LaCu3O4 in Pm-3n was studied in r2SCAN meta-GGA, where its E_f equals -1.58 eV atom⁻¹.

Within r2SCAN meta-GGA, Sr2Pd2Cd in Immm is found to have an E_f of -0.61 eV atom⁻¹.

Within HSEsol, LiCuZnTe2 in P-4m2 is found to have an E_f of -0.57 eV atom⁻¹.

CaLa2S4 in I-42d was studied in DFT (PBE), where its E_f equals -2.18 eV atom⁻¹.

Within r2SCAN meta-GGA, BeHfN2 in P21/c is found to have an E_f of -1.50 eV atom⁻¹.

Within r2SCAN meta-GGA, K2Cu2TeO6 in C2/m is found to have an E_f of -1.26 eV atom⁻¹.

MgVSiO4 in Imma was studied in r2SCAN meta-GGA, where its E_f equals -2.81 eV atom⁻¹.

RbNi2AlO6 in P-31m (treated as non-magnetic) was studied in r2SCAN+rVV10, where its E_f equals -1.78 eV atom⁻¹.

Within r2SCAN+rVV10, Cs2PdBr5 in P4/mmm is found to have an E_f of -1.26 eV atom⁻¹.

Within DFT (PBE), BaMoO2F in P4/mmm is found to have an E_f of -2.24 eV atom⁻¹.

K3NaOs2O9 in P63/mmc was studied in r2SCAN meta-GGA, where its E_f equals -1.54 eV atom⁻¹.

Within r2SCAN meta-GGA, Ti2NbRh3As3 in Imm2 is found to have an E_f of -0.83 eV atom⁻¹.

Within DFT (PBE), Rh2PS3 in P21 is found to have an E_f of -0.56 eV atom⁻¹.

Within r2SCAN meta-GGA, ScCoIrGa4 in P4/mmm is found to have an E_f of -0.54 eV atom⁻¹.

When PbI2 (P-3m1) is measured, the formation enthalpy is -175.48 kJ/mol, or -0.60624 eV/atom (298 K). 4H-PbI2 in P63mc was studied in optB86b-vdW, where its E_f equals -0.63 eV atom⁻¹.

Within r2SCAN+rVV10, TaNb2ReS8 in Imm2 is found to have an E_f of -1.10 eV atom⁻¹.

Within r2SCAN meta-GGA, Sc2Rh5AuB2 in P4/mmm is found to have an E_f of -0.71 eV atom⁻¹.

In the lab, MnO (Fm-3m) shows a formation enthalpy of -385 kJ/mol, or -1.995 eV/atom (298 K). Within r2SCAN+U, MnO in P-6m2 is found to have an E_f of -1.92 eV atom⁻¹.

In the lab, KCuCl3 (P21/c) shows a formation enthalpy of -667 kJ/mol (single crystal, 298.15 K). Within DFT (PBE), KCuCl3 in P21/c is found to have an E_f of -1.15 eV atom⁻¹.

Within r2SCAN meta-GGA, Th2BeSiC in R3m (treated as non-magnetic) is found to have an E_f of -0.57 eV atom⁻¹.

Within r2SCAN+rVV10, SrCuGe2O6 in C2/c is found to have an E_f of -1.99 eV atom⁻¹.

KCuMnO3 in C2/c was studied in r2SCAN meta-GGA, where its E_f equals -1.50 eV atom⁻¹.

Mg2CdWN4 in Pmn21 was studied in r2SCAN meta-GGA, where its E_f equals -0.76 eV atom⁻¹.

LiAuSb in F-43m was studied in r2SCAN meta-GGA, where its E_f equals -0.34 eV atom⁻¹.